| Crystal | Space group | System | Functional | Remark | Result | expt. |
|---|---|---|---|---|---|---|
| monoclinic HfS$_3$ (hafnium trisulfide) | P2$_1$/m, #11 | Ru substitutional on S (Ru$_{S}$) (site 2 of 3), 16.7% Ru doping | DFT-PBEsol | doubtful: the moment doesn't fit the electron count, so bands are partly filled on this k-mesh | total spin magnetic moment of the cell 0.872 μB; max. atomic spin moment m$_s$ 0.654 μB | - |
| hexagonal Al$_3$FeSi$_2$Zr$_3$ | P$\bar{6}$2m, #189 | Hf substitutional on Zr (Hf$_{Zr}$), 11.1% Hf doping | r²SCAN-L | - | N(E) within ~0.4 eV of E$_F$ 0.636 states/eV per atom | - |
| Ti2MoFe | P4/mmm | - | EAM (force field) | - | bulk modulus 150 GPa | - |
| tetragonal AgIn$_4$Mg$_5$ | P4/mmm, #123 | - | PET-OMat-S (machine-learned potential) | - | Voigt–Reuss–Hill shear modulus 14.16 GPa; Hill-averaged Young's modulus 38.42 GPa; stiffness matrix element C11 60.47 GPa; stiffness matrix element C12 39.44 GPa; stiffness matrix element C13 33.36 GPa; stiffness matrix element C33 70.05 GPa | - |
| (010)-oriented monoclinic Li$_2$Te$_3$U surface | C2/m, #12 | 6.4 Å thick film | DFT-PBEsol | - | electron affinity 4.09 eV | - |
| chalcopyrite magnesium silicon arsenide | - | Cl substitutional on As (Cl$_{As}$), 3.12% Cl doping | DD-RSH-CAM | doubtful: the cell's symmetry or starting geometry may have kept it from a lower structure | calculated max. energy gap near E$_F$ 0.959 eV; calculated E$_{gap}$ (HOMO-LUMO) 0.959 eV; total spin magnetic moment of the cell 2 μB; max. atomic spin moment m$_s$ 0.234 μB | undoped MgSiAs2 (I-42d): band gap 1.83 eV |
| monoclinic Ag$_4$ClHg$_2$S$_5$Se$_2$Sn$_2$ | Cm, #8 | distant dopant pair | DFT (LDA) | doubtful: it includes the strain energy of another functional's geometry | pair interaction energy E$_{int}$ (negative values indicate attraction) -0.655 eV | - |
| BaScCuSe3 | P21/m | Bi substituting for Se (next to 1 Cu and 2 Sc), 1 in 12 | r²SCAN+rVV10 | - | energy of substitution 3.53 eV | - |